Computed values

| Crystal | Space group | Case | Functional | Remark | Result | expt. |
|---|---|---|---|---|---|---|
| double perovskite Ba2LuIrO6 | - | Pb_{Ir}, 1 in 4 | GGA-PBEsol | - | density of states within about 0.4 eV of the Fermi energy 0.297 states/eV per atom; degree of spin polarisation around EF -51.74 %; total magnetic moment per cell 6.998 μ_B; largest on-site spin moment 1.016 μ_B | - |
| tetragonal Ti2ZnSn | I4/mmm, no. 139 | (100) face, 4.0 Å film | r²SCAN | - | surface energy 1.5 J m-2 | - |
| orthorhombic V12Al3Ge | Pmmm, no. 47 | neutral antisite vanadium on the aluminum sublattice (site 2 of 2), 32-atom cell | GGA-PBEsol | - | density of states within about 0.4 eV of the Fermi energy 1.267 states/eV per atom | - |
| rhombohedral Hg4Sr3ZnO8 | R-3m, no. 166 | - | PBE0 | doubtful: it includes the strain energy of another functional's geometry | alloy formation enthalpy from the R-3m parent compounds HgZnO2 and HgSrO2 58.65 meV atom⁻¹ | - |
| orthorhombic FeCo5Al6 | Cmmm, no. 65 | (010) face, 12.0 Å film | r2SCAN-L | - | density of states within about 0.2 eV of the Fermi energy 0.550 states/eV per atom | - |
| LiIO3 | P63 | (10-10) surface, 9.4 Å film | HSE06@PBE | - | computed band-gap energy 5.3 eV | bulk LiIO3 (P63): band gap = 4.43 eV (experimental indirect gap at room temperature) |
| rhombohedral Ca2SbAt | R-3m, no. 166 | neutral He_{i}, 28-atom cell, from the pure elements | HSE | doubtful: it includes the strain energy of another functional's geometry | formation energy E_f 0.6 eV | - |
| hexagonal HfNb2WN4 | P-6m2, no. 187 | (11-20) face, 7.4 Å film | r²SCAN | - | surface energy 2.2 J m-2 | - |
| monoclinic Co7NiB8 | Pm, no. 6 | neutral v_{Co} (site 6 of 7), 32-atom cell | HSEsol | - | density of states within about 0.4 eV of the Fermi energy 0.209 states/eV per atom | - |
| tetragonal CsNaHgTe2 | I-4m2, no. 119 | (100) face, 11.9 Å film | SCAN | - | electron affinity 3.6 eV | - |
| orthorhombic InGa3P2As2 | Amm2, no. 38 | neutral Li_{i}, 32-atom cell | vdW-DF3-opt1 | - | computed widest DOS gap near the Fermi level EF 0.377 eV; computed E_LUMO − E_HOMO 0.000 eV | - |
| Hf3TiP4 | - | (11-20) thin film, about 7 Å thick | vdW-DF3-opt2 | - | density of states within about 0.2 eV of the Fermi energy 0.612 states/eV per atom | - |
| Fe2AgS3 | Cmce | Bi substituting for S (4-fold site), 1 in 12 | r2SCAN+rVV10 | - | density of states within about 0.4 eV of the Fermi energy 0.397 states/eV per atom; degree of spin polarisation around EF -28.18 %; total magnetic moment per cell 30.73 μ_B; largest on-site spin moment 3.554 μ_B | - |
| Pb3S2Se | C2/c | - | r²SCAN | - | atomic volume 28 Å3/atom | - |
| 3R-CuScO2 | - | - | MACE-MPA-0 (machine-learned potential) | - | C44 18.90 GPa; Poisson's ratio (Hill) 0.360; longitudinal wave velocity of the polycrystalline aggregate 6.613 km s⁻¹; polycrystalline transverse sound velocity 3.092 km s⁻¹; ΘD (elastic) 439.6 K | - |
| orthorhombic Al5N3O3 | Pmm2, no. 25 | - | r2SCAN+D3(BJ) | - | computed widest DOS gap near the Fermi level EF 4.179 eV; computed E_LUMO − E_HOMO 4.179 eV | - |
| monoclinic SrMg2I6 | C2/m, no. 12 | two-dimensional crystal, 2 layers | HSE06+D3 | - | electron affinity 2.7 eV | - |
| trigonal Pt2NiCuAl6 | P3m1, no. 156 | - | DFT-LDA | - | density of states within about 0.2 eV of the Fermi energy 0.200 states/eV per atom | - |
| CdHfF6 | - | (001) thin film, about 8 Å thick, with Br for the outermost F | HSE12s | - | computed band-gap energy 4.7 eV | - |
| rhombohedral Pb3SnS3Se | R3m, no. 160 | (11-20) face, 10.4 Å film | GGA-PBEsol | doubtful: the cell's symmetry or starting geometry may have kept it from a lower structure | electron affinity 3.9 eV | - |
| monoclinic Na2Li2ZrSO3 | Cm, no. 8 | - | HSE | - | atomic volume 13 Å3/atom | - |
| trigonal Hf3PtSe8 | P-3m1, no. 164 | neutral v_{Se} (site 4 of 4), 36-atom cell, from the pure elements | r²SCAN | doubtful: it includes the strain energy of another functional's geometry | formation energy E_f 4.0 eV | - |
| orthorhombic TaNb2W2Si10 | Fmmm, no. 69 | (001) face, 11.4 Å film | r²SCAN | - | density of states within about 0.2 eV of the Fermi energy 0.473 states/eV per atom | - |
| MnCo3 | I4/mmm | (100) surface, 8.6 Å film | r²SCAN | - | density of states within about 0.2 eV of the Fermi energy 0.725 states/eV per atom; degree of spin polarisation around EF -47.22 %; largest on-site spin moment 3.874 μ_B | - |
| tetragonal WCo2Ni | P4/mmm, no. 123 | Pd_{Ni}, 1 in 8 | HSE | doubtful: the average over energy may be far from the value at the Fermi level itself, and can even change the other way | density of states within about 0.4 eV of the Fermi energy 0.440 states/eV per atom | - |
| tetragonal Y4Au3Zn | P4/mmm, no. 123 | Ni_{Zn}, 1 in 4 | GGA-PBEsol | - | density of states within about 0.4 eV of the Fermi energy 0.694 states/eV per atom | - |
| monoclinic Cu3AgZn2Si2S8 | C2, no. 5 | - | GGA-PBEsol | - | mh* (harmonic average over directions) 0.591 m_0; VRH shear modulus G 32.82 GPa; isotropic Young's modulus in the Voigt–Reuss–Hill (VRH) scheme 87.37 GPa; largest normal-mode wavenumber at the simulation cell's Brillouin-zone center 500.3 1/cm; alloy formation enthalpy from the I-4 parent compounds Cu2ZnSiS4 and Ag2ZnSiS4 15.37 meV atom⁻¹; Poisson's ratio (Hill) 0.331 | - |
| Y2IrNi | Fm-3m | (110) surface, 4.8 Å film | r²SCAN | - | mean distance to the closest neighbouring atom 2.678 Å; extent of the slab's atomic coordinates along the surface normal 2.608 Å; shortest interatomic contact 2.670 Å | - |
| monoclinic Ni6AlTe2 | Cm, no. 8 | - | r²SCAN | - | density of states within about 0.4 eV of the Fermi energy 0.719 states/eV per atom | - |
| cubic Zr4CuSe4S4 | F-43m, no. 216 | (001) face, 10.4 Å film | HSE | doubtful: it includes the strain energy of another functional's geometry | surface energy 0.4 J m-2 | - |
| In5Al2N2P5 | Imm2 | neutral P vacancy (site 5 of 5), 28-atom cell | r²SCAN | - | average outward displacement of the defect's nearest neighbors -0.206 Å; largest displacement of a host atom 0.363 Å | - |
| Au2Ag7 | P-31m | - | MGGAC | - | density of states within about 0.4 eV of the Fermi energy 0.242 states/eV per atom | - |